We ran vdW-DF-cx on alpha-BiFeO$_{3}$ and found that its formation enthalpy is -1.33 eV atom⁻¹.
We ran PBE0 on hcp Hf (P63/mmc) and found that its isotropic shear modulus is 79.0 GPa, its tensile modulus (isotropic) is 193 GPa, its isotropic Poisson's ratio is 0.220, its single-crystal elastic constant C11 is 215 GPa, its single-crystal elastic constant C12 is 65.3 GPa and its single-crystal elastic constant C13 is 59.0 GPa. As measured, it has a shear modulus of 54.7 GPa (298 K, ultrasonic interferometry), a Young's modulus of 137.29 GPa (298 K), a Poisson's ratio of 0.3 (polycrystal, 97% Hf, 2.8% Zr), a C11 of 188.1 GPa (hexagonal, single crystal, 298 K), a C12 of 74.7 GPa (hcp, single crystal, 73 K, contains 4.1 mass% Zr) and a C13 of 65.5 GPa (single crystal).
We ran DFT-PBEsol on Cr$_{3}$B$_{4}$ (Immm) and found that its formation enthalpy is -0.51 eV atom⁻¹. Experimentally, Cr3B4 (Immm) has a formation enthalpy of -281.2 kJ/mol (orthorhombic, 298 K).
We ran BEEF-vdW on spinel LiTi2O4 (Fd-3m) and found that its sound velocity, longitudinal is 7.78 km s⁻¹, its S-wave velocity V$_{S}$ is 4.33 km s⁻¹ and its Debye temperature (Θ$_{D}$) is 646 K. Measurements on LiTi2O4 (Fd-3m) find a Debye temperature of 657 K (normal spinel, ceramic, calorimetric, specific heat).
When monoclinic TlGaSe$_{2}$ is calculated with DFT-PBEsol, the lattice constant a is 10.742 angstrom, the unit cell dimension b is 10.745 angstrom, the c-axis length is 15.511 angstrom and the unit cell parameter beta is 99.83 °. Experimentally, it has a = 10.772, b = 10.771, c = 15.636 Å (monoclinic layered, literature crystal structure, on the paper's own axes).
When corundum-type V$_{2}$O$_{3}$ is calculated with vdW-DF2, the single-crystal elastic constant C33 is 308 GPa, the single-crystal elastic constant C44 is 109 GPa and the single-crystal elastic constant C66 is 80.3 GPa. Measurements on it find a C33 of 332 GPa (trigonal, single crystal, 293 K, ultrasonic) and a C44 of 80 GPa (high-temperature metallic phase, 273 K).
When L12 Mn$_{3}$Ir (Pm$\bar{3}$m) is calculated with HSE06+D3, the lattice constant a is 3.860 angstrom. Measurements on Mn3Ir (Pm-3m) find a = 3.794 Å (γ', ordered Cu3Au type).
We ran RPBE on δ-CsPbI$_{3}$ (Pnma) and found that its mean atomic volume is 54.8 A^3/atom. As measured, it has a volume of 47.46 Å³/atom (295 K, diffraction).
We ran DFT (r2SCAN) on spinel HgCr$_{2}$Se$_{4}$ and found that its binding energy per atom relative to free atoms is 3.21 eV atom⁻¹.
We ran PBE0 on Cs2W3O9(TeO3) (P63) and found that its formation enthalpy is -2.01 eV atom⁻¹.
We ran LC-ωPBE on sulvanite Cu$_{3}$NbS$_{4}$ (based on the r2SCAN crystal structure) and found that its calculated smallest valence-to-conduction band separation at the same k-point is 7.89 eV.
We ran vdW-DF2 on orthorhombic PdS$_{2}$ (Pbca) and found that its lattice constant a is 5.681 angstrom, its unit cell dimension b is 5.766 angstrom and its c-axis length is 8.144 angstrom. Experiment gives it a = 5.46, b = 5.541, c = 7.531 Å (diffraction, on the paper's own axes).
We ran r²SCAN0 on rutile ZnF2 (P42/mnm) (remark: without LO-TO splitting) and found that its highest phonon wavenumber at q = 0 (without LO–TO splitting) is 538 cm⁻¹. In experiments on it, the highest zone-centre phonon is 522 cm⁻¹ (polarized Raman scattering at room temperature).
We ran G0W0@PBE on CdI2-type GeI$_{2}$ (P$\bar{3}$m1) (geometry from r2SCAN plus rVV10 nonlocal correlation) and found that its calculated smallest valence-to-conduction band separation at the same k-point is 2.74 eV. Experimentally, GeI2 (P-3m1) has a band gap of 2.59 eV (optical measurement).
We ran HSEsol on marcasite-type OsP$_{2}$ (Pnnm) and found that its mean atomic volume is 14.3 A^3/atom. Experimentally, it has a volume of 14.64 Å³/atom (diffraction).
We ran vdW-DF-cx on Sr2PbO4-type Cd$_{2}$SnO$_{4}$ and found that its lattice constant a is 5.594 angstrom, its unit cell dimension b is 9.914 angstrom and its c-axis length is 3.204 angstrom. When it is measured, a = 5.546, b = 9.888, c = 3.193 Å (diffraction, on the paper's own axes).
We ran r²SCAN+D3 on Cr$_{2}$GaC (P6$_{3}$/mmc) and found that its Cr spin moment is 1.81 μB.
We ran B3LYP on CsLaP4O12 (P21) and found that its calculated smallest valence-to-conduction band separation at the same k-point is 7.37 eV.
When A15 Mo3Si (Pm-3n) is calculated with DFT (r2SCAN), the formation enthalpy is -0.33 eV atom⁻¹. When Mo3Si (Pm-3n) is measured, the formation enthalpy is -122 kJ/mol (molten-electrolyte EMF).
We ran PBE+U on szomolnokite (FeSO$_{4}$·H$_{2}$O) and found that its formation enthalpy is -1.58 eV atom⁻¹. Experiment gives it a formation enthalpy of -1.432 eV/atom (szomolnokite).
When CrOCl (Pmmn) is calculated with DFT (r2SCAN), the Cr spin moment is 2.45 μB.
When TlAgSe2 (P-31m) is calculated with revTPSS, the formation enthalpy is 0.12 eV atom⁻¹.
We ran rev-vdW-DF2 on hexagonal La$_{2}$O$_{3}$ (P$\bar{3}$m1) and found that its isotropic shear modulus is 43.1 GPa, its tensile modulus (isotropic) is 115 GPa, its isotropic Poisson's ratio is 0.339, its single-crystal elastic constant C11 is 207 GPa, its single-crystal elastic constant C12 is 125 GPa and its single-crystal elastic constant C13 is 83.1 GPa.
We ran r²SCAN+D3 on CrCl2 (Pnnm) (remark: D3 may have made this false) and found that its calculated smallest valence-to-conduction band separation at the same k-point is 1.41 eV.
When α-MgH$_{2}$ (P4$_{2}$/mnm) (based on the r2SCAN crystal structure) is calculated with GLLB-SC, the calculated bandgap is 7.24 eV.
When B2 RuAl (Pm$\bar{3}$m) is calculated with rVV10, the B$_{0}$ is 199 GPa. Measurements on it find a bulk modulus of 208 GPa.
When LaAu$_{2}$Ge$_{2}$ (I4/mmm) is calculated with PBE+D3, the lattice constant a is 4.427 angstrom and the c-axis length is 10.504 angstrom. Experiment gives it a = 4.422, c = 10.45 Å (ThCr2Si2-type tetragonal, 300 K, powder XRD).
We ran DFT-PBE on Ca$_{3}$Al$_{2}$Si$_{3}$O$_{12}$ (Ia$\bar{3}$d) (remark: of the electrons alone, at long wavelengths) and found that its RI is 1.80 and its double refraction is 0.000. In the lab, it shows a refractive index of 1.75 (grossular (garnet), at 589 nm).
When FeB-type MnB (Pnma) is calculated with DFT-PBEsol, the mean atomic volume is 8.1 A^3/atom. When it is measured, the volume is 8.58 Å³/atom (diffraction).
We ran revTPSS on K2AgVS4 (Fddd) and found that its lattice constant a is 5.747 angstrom, its unit cell dimension b is 13.119 angstrom and its c-axis length is 22.591 angstrom. When it is measured, a = 5.807, b = 12.939, c = 22.296 Å (diffraction, on the paper's own axes).
We ran DFT (r2SCAN) on Bi$_{2}$Ga$_{4}$O$_{9}$ (Pbam) and found that its formation enthalpy is -1.84 eV atom⁻¹.
When face-centered cubic Pb is calculated with MS2, the lattice constant a is 4.914 angstrom. When it is measured, a = 4.949 Å (293 K).